Simulation summary

At the DFT-HSE06 level, ZrW2MoSi8 (Pmmm) shows a D(E) averaged from about 0.4 eV below to about 0.4 eV above E_F of 0.173 states/eV per atom.
As measured, Ag3P11 (Cm) has a volume of 20.31 Å³/atom (diffraction). At the r²SCAN+rVV10 level, monoclinic Ag3P11 (Cm) shows a V/N of 20.2 A^3/atom.
According to DFT-r2SCAN, orthorhombic Bi4Te3O4 (Amm2) has a V/N of 22.2 A^3/atom.
At the PET-OMat-S (machine-learned potential) level, monoclinic Y5InN6 (P2/m) (+2.4% biaxial strain parallel to (010)) (remark: without LO-TO splitting) shows a top zone-centre optical mode of 531 cm-1.
According to PET-OMAD-S (machine-learned potential), VRu2Zn (P4/mmm) has a Voigt–Reuss–Hill shear modulus of 94.72 GPa, a polycrystalline Young's modulus (Hill) of 249.6 GPa, an elastic modulus C11 of 368.0 GPa, an elastic modulus C12 of 172.4 GPa, an elastic modulus C13 of 169.5 GPa and an elastic modulus C33 of 301.6 GPa.
According to DFT (LDA), W2S3O3 (C2/m) has a D(E) averaged from about 0.4 eV below to about 0.4 eV above E_F of 0.160 states/eV per atom.
According to HISS+SOC, tetragonal Ba3Al2Zn (P4/mmm) has a V/N of 35.6 A^3/atom.
According to DFT-r2SCAN, CaMgBiH (P4/nmm) has a ΔH_f of -0.64 eV/atom.
According to DFT-r2SCAN, tetragonal ordered Mg0.4Zn0.6Te (I-4m2) (+1.5% [110] uniaxial strain) (remark: without LO-TO splitting) has a top zone-centre optical mode of 301 cm-1.
At the MS-PBEl level, tetragonal ordered Cs0.5Rb0.5MgP (P4mm) shows a V/N of 29.8 A^3/atom.
At the DFT-HSE06 level, orthorhombic Sc3P2Se (Immm) shows a calculated bandgap energy of 0.00 eV.
At the TASK level, monoclinic Mg2HfO4 (C2/m) (-2.25% (100) biaxial strain, out-of-plane dimension fixed) shows a calculated bandgap energy of 5.95 eV.
At the DFT-PBEsol level, HfZrCo2As2 (P-4m2) shows a V/N of 15.9 A^3/atom.
At the DFT-HSE06 level, rhombohedral ordered AlP0.2Sb0.8 (R3m) (under 1.5 GPa) shows a calculated lowest direct bandgap of 0.970 eV.
According to GW (G0W0 from HSE06), CsGaS2-mC16 (C2/c) has a calculated bandgap energy of 5.28 eV.
At the MACE-MPA-0 (machine-learned potential) level, hexagonal Zr3CoPtNiAl3 (P-6) shows a ΔH_f of -0.77 eV/atom.